| Compound | Space group | System | Theory | Remark | Result | experiment |
|---|---|---|---|---|---|---|
| WTe2 | - | ultrathin sheet, +1.5% biaxial strain in its plane | PBE | - | mean distance to the nearest neighbour 2.753 Å; height between the outermost atoms 3.594 Å; shortest distance from W to its first shell of neighbours 2.753 Å; longest distance from W to its first shell of neighbours 2.753 Å | - |
| V2NiGaN | P4/mmm | - | PET-OMat-S (machine-learned potential) | - | energy of formation -0.52 eV/atom | - |
| Sn4S7Se | R3m | +2.4% biaxial strain in the (0001) plane | PBEsol | - | strain normal to the (0001) plane -1.064 % | - |
| LaBi2 | Cmce | +2% biaxial strain in the (010) plane, other dimensions held | PET-OMat-S (machine-learned potential) | - | energy relative to the unstrained cell 8.997 meV/atom; mean in-plane stress, positive in tension 2.009 GPa | - |
| WO3 | Pm-3m | -1.5% uniaxial strain along [001] | PBEsol | - | energy relative to the unstrained cell 6.862 meV/atom; uniaxial stress, positive in tension -10.43 GPa | - |
| Sn2GeSe6 | - | ultrathin sheet, +6% biaxial strain in its plane | LDA | - | electron affinity 5.88 eV | - |
| ordered MoS0.5Se1.5 | P-6m2 | - | HSE06@PBE | - | calculated smallest direct gap 1.391 eV | - |
| MgSiAs2 | Pna2_1 | - | PBE+D3(BJ) | - | volume 23.5 Å³/atom | - |
| In3PAs2 | I-4m2 | - | PBE | - | volume 28.3 Å³/atom | - |
| B2 MgLi | - | - | optB88-vdW | - | density of states within about 0.2 eV of the Fermi level 0.414 states/eV per atom; mean Fermi velocity 9.271 10⁵ m/s; shear modulus (Hill average) 19.74 GPa; transverse speed of sound in a polycrystal 3.920 km/s; elastic Debye temperature 474.6 K | - |
| anatase-type SnO2 | - | +2.4% biaxial strain in the (001) plane | PBEsol | - | lattice constant a 4.111 Å; lattice constant c 10.01 Å; density 5.917 g/cm³; mean distance to the nearest neighbour 2.059 Å; shortest distance from O to its first shell of neighbours 2.059 Å; longest distance from O to its first shell of neighbours 2.103 Å | unstrained SnO2 (cassiterite, P42/mnm): density 6.99 g/cm³ (pure material) |
| Sr3AlAs3 | Cmce | -1.5% uniaxial strain along [100] | r2SCAN | - | lattice constant a 18.93 Å; lattice constant b 6.632 Å; lattice constant c 12.77 Å; density 4.265 g/cm³; mean distance to the nearest neighbour 2.758 Å; shortest distance from Sr to its first shell of neighbours 3.128 Å | Sr3AlAs3 (Cmce): a = 19.149, b = 6.565, c = 12.687 Å (200 K, diffraction, on the paper's own axes); unstrained Sr3AlAs3 (orthorhombic): density 4.29 g/cm³ (200 K, from X-ray cell) |
| NbReS4 | - | ultrathin sheet, +2.4% biaxial strain in its plane | PBEsol | - | electron affinity 4.93 eV | - |
| Cd3SeTe2 | P6_3mc | - | PBE | - | lattice constant a 4.581 Å; lattice constant c 22.49 Å; density 5.454 g/cm³; mean distance to the nearest neighbour 2.774 Å | - |
| ordered In0.25Al0.75N | Cm | -1% uniaxial strain along [001] | HSE06@PBE | - | calculated smallest direct gap 3.527 eV | - |
| GeSiO3 | Pm-3m | - | PBEsol | - | volume 9.1 Å³/atom | - |
| β-cristobalite SiO2 | Fd-3m | -2% biaxial strain in the (110) plane | PBE | - | density 1.966 g/cm³; mean distance to the nearest neighbour 1.602 Å; shortest distance from Si to its first shell of neighbours 1.597 Å; longest distance from Si to its first shell of neighbours 1.610 Å; strain normal to the (110) plane 1.770 % | unstrained SiO2 (β-cristobalite (high), Fd-3m): density 2.2 g/cm³ (high-temperature phase) |
| LiBaAs | P-6m2 | -2.4% biaxial strain in the (0001) plane | RPBE | without LO-TO splitting | top optical phonon 366 cm-1 | - |
| GaAs | - | - | PBE0@PBE | - | calculated band gap 1.51 eV | band gap 1.43 eV (sphalerite, at Γ) |
| HgIn | R-3m | -0.75% biaxial strain in the (0001) plane | PBE | doubtful | energy relative to the unstrained cell 0.204 meV/atom | - |
| GaAlP2 | P3m1 | - | r2SCAN | - | volume 20.4 Å³/atom | - |
| TaNb3V2C3 | Cm | +2.25% shear strain between [001] and [010] | PBEsol | - | calculated band gap 0.00 eV | - |
| Ti2InN | P6_3/mmc | -1.5% uniaxial strain along [11-20] | SevenNet-0 (machine-learned potential) | - | volume 14.5 Å³/atom | - |
| GeSi5 | Imm2 | +3% uniaxial strain along [001] | PBE | without LO-TO splitting | top optical phonon 489 cm-1 | - |